First-principles data

* Ge5Si3Se8S8 (P222): HSEsol volume per atom 34.9 A^3/atom
* 2H-molybdenum diselenide (#194): r2SCAN+D4 volume per atom 20.8 A^3/atom
* ScCm7Mo6O30 (#1): r2SCAN+U volume per atom 12.8 A^3/atom
* cubic titania (#225): r2SCAN volume per atom 9.2 A^3/atom; vs measured: TiO2 (P42/mnm): volume 10.39 Å³/atom (diffraction)
* hafnium sulphate (#164): optB86b-vdW volume per atom 13.1 A^3/atom
* Ti3MgN4 (#221): PBEsol volume per atom 9.3 A^3/atom
* TlPO3 (P212121): r2SCAN volume per atom 16.2 A^3/atom
* GaZnHgCuTe4 (#82): r2SCAN volume per atom 29.5 A^3/atom
* InBaO (#51): r2SCAN volume per atom 23.1 A^3/atom
* ordered GaAs0.75P0.25 (#215): HSE06 volume per atom 22.3 A^3/atom
* bismuth phosphide (#12): PBEsol volume per atom 28.0 A^3/atom
* Bi4Hf3CsTe (#191): r2SCAN volume per atom 33.9 A^3/atom